ZrSiO4 (zirconium orthosilicate) [P21/c, No. 14]
functional: r²SCAN
remark: without LO-TO splitting
highest optical phonon frequency at Γ: 851 cm⁻¹
experiment: ZrSiO4 (zircon, tetragonal, I41/amd): highest zone-centre phonon = 1008 cm⁻¹ (Raman spectroscopy)